Calculated properties

We ran DFT (r2SCAN) on Rh substituting for W in WAl12 [Im-3] (1 in 4) and found that its lattice constant a is 7.522 Å, its mean distance from the doped site to its 12 nearest neighbours is 2.715 Å and its change in volume per atom is -0.660 %.

We ran DFT (PBEsol) on Ti substituting for Ta in TaMnPd6 [P4/mmm] (1 in 4) and found that its lattice constant a is 3.883 Å, its lattice constant c is 7.748 Å, its mean distance from the doped site to its 12 nearest neighbours is 2.731 Å and its change in volume per atom is -0.485 %.

When B2 O9 S2 (C2) is measured, a = 7.76, b = 4.166, c = 8.613 Å (quoted from Logemann and Wickleder, on the paper's own axes). When B2 O9 S2 [C2] is calculated with HSE06+D3, the lattice constant a is 7.771 Å, the lattice constant b is 4.190 Å, the lattice constant c is 8.664 Å, the density is 2.713 g/cm³, the mean distance to the nearest neighbour is 1.434 Å and the β of the conventional cell is 94.45 °.

We ran DFT (r2SCAN) on Rh at the Co position (next to 11 Co and 1 Cr) in Co8 Cr1 [I4/mmm] (substituted fraction x = 1/24) (remark: doubtful) and found that its lattice constant a is 7.539 Å, its lattice constant c is 3.542 Å, its mean distance from the doped site to its 12 nearest neighbours is 2.530 Å and its change in volume per atom is 1.350 %.